{"compound": "In₂PBr", "space_group": "R3m", "method": "PBE+D3(BJ)", "volume [Å³ per atom]": 32.2}
{"compound": "Sn₃C₃Si₂", "space_group": "P3m1", "method": "DFT-PBE", "volume [Å³ per atom]": 16.6}
{"compound": "ReSb₄", "space_group": "P1̄", "system": "(100) in-plane biaxial strain of +0.5%", "method": "PET-OMat-S (machine-learned potential)", "volume [Å³ per atom]": 27.3}
{"compound": "TaN (tantalum mononitride)", "space_group": "P6₃/mmc", "method": "LAK", "volume [Å³ per atom]": 10.9, "measured": "volume 9.89 Å³/atom (diffraction)"}
{"compound": "lonsdaleite germanium", "system": "+0.5% strain applied along the [112̄0] axis", "method": "PET-MAD-S 1.6 (machine-learned potential)", "volume [Å³ per atom]": 23.1, "measured": "unstrained Ge (Fd-3m): volume 22.64 Å³/atom (298 K, diffraction)"}
{"compound": "RbCuMnS2", "space_group": "I-4m2", "system": "+0.5% biaxial strain in the (100) plane", "method": "SevenNet-l3i5 (machine-learned potential)", "volume [Å³ per atom]": 22.2}
{"compound": "NbWCN", "space_group": "P3m1", "system": "(0001) in-plane biaxial strain of +1.2%", "method": "DFT-PBE", "volume [Å³ per atom]": 11.1}
{"compound": "ordered Zr₀.₅Ti₀.₅S₂", "space_group": "P4/nbm", "system": "initial space group P4/nbm", "method": "DFT-PBE", "volume [Å³ per atom]": 19.8}
{"compound": "Cs2CdSnBr5Cl", "space_group": "Amm2", "system": "at 2 GPa", "method": "DFT-PBEsol", "volume [Å³ per atom]": 32.7}
{"compound": "MoVSn₂Se₈", "space_group": "P2/m", "method": "rev-vdW-DF2", "volume [Å³ per atom]": 23.2}
{"compound": "ordered ZnSe₀.₅Te₀.₅", "space_group": "P3m1", "method": "DFT-PBE", "volume [Å³ per atom]": 26.5}
{"compound": "FeCo₇", "space_group": "P6̄m2", "method": "SevenNet-l3i5 (machine-learned potential)", "volume [Å³ per atom]": 10.8}
{"compound": "alpha-germanium monotelluride", "system": "(112̄0) in-plane biaxial strain of +0.8%", "method": "DFT-r2SCAN", "volume [Å³ per atom]": 28.0, "measured": "unstrained GeTe (Fm-3m): volume 27.16 Å³/atom (diffraction)"}
{"compound": "InAlAsSb", "space_group": "Pmm2", "method": "PET-OMat-S (machine-learned potential)", "volume [Å³ per atom]": 29.7}
{"compound": "Pb₂BiNbO₆", "space_group": "P4/mmm", "system": "pressure: 4 GPa", "method": "DFT-PBEsol", "volume [Å³ per atom]": 14.5}
{"compound": "Rb₂SnF₆ (rubidium hexafluorostannate)", "space_group": "P3̄m1", "method": "PET-OMat-S (machine-learned potential)", "volume [Å³ per atom]": 18.3}
{"compound": "PbSi9", "space_group": "I-4m2", "method": "MACE-MPA-0 (machine-learned potential)", "volume [Å³ per atom]": 22.2}
{"compound": "ordered Ge₀.₅Si₀.₅O₂", "space_group": "P321", "method": "PET-OMat-S (machine-learned potential)", "volume [Å³ per atom]": 17.2}
{"compound": "Ga2AlAs3", "space_group": "I-4m2", "method": "DFT-PBEsol", "volume [Å³ per atom]": 22.8}
{"compound": "Ti₂ZrCN₂", "space_group": "P3m1", "method": "DFT-PBEsol", "volume [Å³ per atom]": 10.4}
{"compound": "wurtzite indium(III) arsenide", "space_group": "P6₃mc", "method": "rSCAN", "volume [Å³ per atom]": 28.4, "measured": "InAs (F-43m): volume 27.79 Å³/atom (diffraction)"}
{"compound": "CaPbTi₂O₆", "space_group": "I4mm", "method": "DFT-PBE", "volume [Å³ per atom]": 13.4}
{"compound": "CsCu2Br3", "space_group": "Cmcm", "system": "-3.6% biaxial strain in the (001) plane", "method": "DFT-PBE", "volume [Å³ per atom]": 31.2, "measured": "unstrained CsCu2Br3 (Cmcm): volume 29.52 Å³/atom (diffraction)"}
{"compound": "ordered AlSe₀.₂₅S₀.₇₅", "space_group": "P6̄m2", "method": "PET-OMat-S+D3(BJ) (machine-learned potential)", "volume [Å³ per atom]": 22.1}